Simulation summary

1. ZrSn3Te8 (R-3m): PET-OMAD-S (machine-learned potential) volume 30.7 Å³/atom
2. zinc-blende Sn0.5Ge0.5: PBE volume 29.9 Å³/atom
3. O8SnTi3 (P3m1): rigid-ion Morse (force field) volume 24.6 Å³/atom
4. AsILuRb (R3m), at 4 GPa: MACE-MPA-0 (machine-learned potential) volume 30.7 Å³/atom
5. CoCu9Pt2 (P4/mmm): EAM (force field) volume 11.7 Å³/atom
6. LuRu3C (Pm-3m), -2.4% biaxial strain in the (110) plane: SevenNet-0 (machine-learned potential) volume 13.9 Å³/atom
7. ordered BaZr0.5Ti0.5O3 (Amm2): PBE volume 14.4 Å³/atom
8. CuGaLa2Ni8 (P-6m2): r2SCAN volume 14.4 Å³/atom
9. β-sodium hydrogen sulfate: MACE-MPA-0+D3(BJ) (machine-learned potential) volume 11.9 Å³/atom
10. ordered W0.5Mo0.5N (P-3m1), -0.5% [0001] uniaxial strain: PBEsol volume 9.9 Å³/atom
11. InGaBi2 (R3m): LDA volume 33.8 Å³/atom
12. ordered Zn2Sn0.5Si0.5O4 (F-43m): PBE volume 11.1 Å³/atom
13. Ge3SSe2 (I4/mmm): PBEsol volume 20.7 Å³/atom
14. Fe3NRh (Pm-3m), +0.8% (111) biaxial strain: r2SCAN (remark: doubtful) volume 11.3 Å³/atom
15. Ge2Au2Te5 (P-3m1): LDA volume 24.1 Å³/atom
16. ordered Sn0.25Si0.75 (P-3m1): revPBE volume 24.4 Å³/atom
17. ordered ZnS0.6Se0.4 (R3m), +1% [1-100] uniaxial strain: Stillinger-Weber (force field) volume 21.1 Å³/atom
18. Ni5Cu3Al4 (P3m1): MACE-MPA-0 (machine-learned potential) volume 11.9 Å³/atom
19. AlF6KRb2 (Fm-3m): SevenNet-l3i5+D3(BJ) (machine-learned potential) volume 16.6 Å³/atom
20. CrO12W3 (P4mm), at 4 GPa: PET-OMat-S (machine-learned potential) volume 13.7 Å³/atom
21. ordered Sn0.5Ge2.5V2 (Imm2): PET-OMat-S (machine-learned potential) volume 17.8 Å³/atom
22. CsMoH3 (Pm-3m): PBE (remark: doubtful) volume 15.5 Å³/atom
23. Sc5In2N7 (Immm), Immm order with 43% unlike pairs: PBEsol volume 11.6 Å³/atom
24. ordered GaSe0.5S0.5 (P-6m2): PET-OMat-S+D3(BJ) (machine-learned potential) volume 23.0 Å³/atom
25. ordered Sc0.6Ga0.4N (I4/mmm), -1.2% (001) biaxial strain: PBE volume 10.8 Å³/atom
26. Ag2F6Mn2O (Fd-3m): PBE+U volume 13.9 Å³/atom
27. ordered In0.75Ga0.25N (P3m1): CHGNet 0.3.0 (machine-learned potential) volume 15.0 Å³/atom
28. Br3CuLi2 (P-3m1): PBE+D3(BJ) volume 19.5 Å³/atom
29. AsCdMg2P (P3m1): PBE volume 21.3 Å³/atom
30. LaMg3Si2 (P6/mmm): PBEsol volume 21.4 Å³/atom
31. CdP2 (cadmium diphosphide) (I4122): r2SCAN volume 22.4 Å³/atom; vs expt.: CdP2 (Pna21): volume 23.07 Å³/atom (diffraction)
32. Cd2OS (P3m1), +1.2% (0001) biaxial strain: PET-OMat-S+D3(BJ) (machine-learned potential) volume 20.9 Å³/atom